Computed values

At the r²SCAN+rVV10 level, MgS (R3m) shows a computed Eg^dir of 4.114 eV.
At the r2SCAN level, Zr3Pt2NiGe3 (P3m1) (+0.5% biaxial strain in the (11-20) plane) shows a volume per atom of 18.8 A^3/atom.
At the GFN1-xTB (tight binding) level, ordered Ga0.125Al0.875P0.25As0.75 (Pm) shows a volume per atom of 21.8 A^3/atom.
According to r2SCAN, Sn3Ge3Si2 (R3m) has a volume per atom of 26.5 A^3/atom.
According to MACE-MPA-0 (machine-learned potential), RbCoO6Cl (P312) has a modulus of rigidity (Hill average) of 24.97 GPa, an E_Hill of 65.65 GPa, an elastic stiffness c11 of 168.9 GPa, an elastic stiffness c12 of 84.81 GPa, an elastic stiffness c13 of 15.58 GPa and an elastic stiffness c33 of 61.00 GPa.
At the LDA level, PbSnS2 (Amm2) (+1% biaxial strain in the (001) plane) shows a computed Eg^dir of 0.628 eV.
At the PET-MAD-S 1.6 (machine-learned potential) level, TaNb2MoC4 (P1) (Cm order) shows a volume per atom of 11.1 A^3/atom.
According to MACE-MPA-0 (machine-learned potential), Fe5Ni6Si (C2/m) (remark: without LO-TO splitting) has an ω_max(Γ) of 286 1/cm.
At the PBEsol level, CrSn2 (P6222) shows a volume per atom of 19.6 A^3/atom. Experiment gives CrSn2 (Fddd) a volume of 19.60 Å³/atom (diffraction).
At the PBEsol+DMFT level, Ag2VGaO4 (C2/m) shows a computed band-gap energy of 0.00 eV.
At the r²SCAN+rVV10 level, IrAg2Cu2Al5 (Cm) shows a density of states within about 0.2 eV of the Fermi energy of 0.261 states/eV per atom.
At the mTASK level, MgC2 (magnesium dicarbide) (P42/mnm) (+1.5% biaxial strain in the (110) plane, other dimensions held) shows a CBM effective mass of 0.42 m_0.
At the PBEsol level, MgFePdPt (Pmma) (Pmma order with 75% unlike pairs) shows a formation energy per atom of -0.38 eV atom⁻¹.
At the r2SCAN level, BaCaHf2O6 (Pmm2) shows a CBM effective mass of 0.62 m_0.
According to PBEsol, Sr3RuSe6 (R-3c) has a volume per atom of 24.3 A^3/atom.
At the PBEsol+DMFT level, quaternary Heusler CrFeCoGe (F-43m) shows a maximum long-time d-shell magnetic moment in the paramagnetic phase of 2.240 μB and a largest instantaneous d-electron local moment of 2.806 μB.
According to PET-OMat-S (machine-learned potential), Ag2AuSn4 (C2/m) has a formation energy per atom of -0.05 eV atom⁻¹.
According to r2SCAN, Na6Si2O7 (hexasodium disilicate) (P2/c) (+2% biaxial strain in the (001) plane) has a unit cell dimension a of 8.487 Å, a b lattice parameter of 5.332 Å, a unit-cell parameter c of 9.943 Å, a ρ of 2.609 g/cc, a mean nearest-neighbour distance of 1.878 Å and a shortest Na nearest-neighbour distance of 2.200 Å.
According to OFR2, RhFeBi2O8 (Cmmm) has a density of states within about 0.4 eV of the Fermi energy of 0.439 states/eV per atom, an electron spin polarization in an energy window around EF of -11.43 % and a largest local magnetic moment (spin contribution) of 3.763 μB.
According to PBEsol, AuCu7 (Fm-3m) has a density of states within about 0.2 eV of the Fermi energy of 0.304 states/eV per atom, a modulus of rigidity (Hill average) of 58.22 GPa, an E_Hill of 156.5 GPa, an elastic stiffness c11 of 209.9 GPa, an elastic stiffness c12 of 146.5 GPa and an elastic stiffness c44 of 87.37 GPa.
According to LAK, Sn7Si2C3 (P3m1) has a density of states within about 0.4 eV of the Fermi energy of 0.349 states/eV per atom.
At the HSE06 level, ZrMoNi2Si4 (P4mm) shows a computed band-gap energy of 0.00 eV.
At the HSE06 level, HfZrV6Ge4 (Amm2) (-1.2% biaxial strain in the (001) plane) shows a volume per atom of 15.0 A^3/atom.
According to EAM (force field), WCo5 (Cmmm) (+1.2% biaxial strain in the (001) plane) (remark: doubtful: it relaxed to a cell whose proportions differ from the given one's by over 8%) has a strain energy of 1.300 meV per atom and a direction-averaged in-plane stress σip (positive for tension) of 1.246 GPa.